Calculated properties

| Compound | Space group | System | Functional | Remark | Calculated Eg [eV] | experimental value |
|---|---|---|---|---|---|---|
| CrNi2AuN | P4/mmm | - | DFT-LDA | not the ground state | 0.0 | - |
| He | P63/mmc | - | DD-r²SCANH | - | 28.4 | - |
| C10H10FeN4O10 | P-1 | - | DFT (r2SCAN) | - | 0.6 | - |
| monoclinic BaBiO3 | C2/m | shear strain of +1.8% between the [010] and [100] directions | BLYP | - | 0.0 | - |
| Li2Ga2SiS6 | Cc | - | RS-DDH | - | 4.2 | - |
| Co8P8Te5Se3 | P1 | biaxial ε∥ = -1%, (001) plane | hybrid DFT (HSE06) | - | 1.1 | - |
| TaNiGa | Cmcm | biaxial ε∥ = -2%, (010) plane | DFT (r2SCAN) | - | 0.0 | - |
| Ga2Te5 | Cmc21 | - | DFT-LDA | - | 0.7 | Ga2Te5 (I4/m): smallest direct gap 1.36 eV (film, optical absorption corrected for scattering) |